DFT results

formula & symmetry & system & functional & remark & result & observed \\
\hline
L12 TiCo$_3$ & - & +1.5% uniaxial deformation along [111] & r2SCAN & doubtful & average volume per atom 11.6 Å3/atom & unstrained TiCo3 (Pm-3m): volume = 11.38 Å³/atom (diffraction) \\
monoclinic Sr$_3$In$_2$Ge$_4$ & C2/m & - & r2SCAN & - & density 5.393 g/cm^3; mean NN distance 2.842 Å; cell length a 12.91 Å; lattice constant b 4.314 Å; lattice parameter c 9.302 Å; lattice parameter β (conventional cell) 111.5 ° & - \\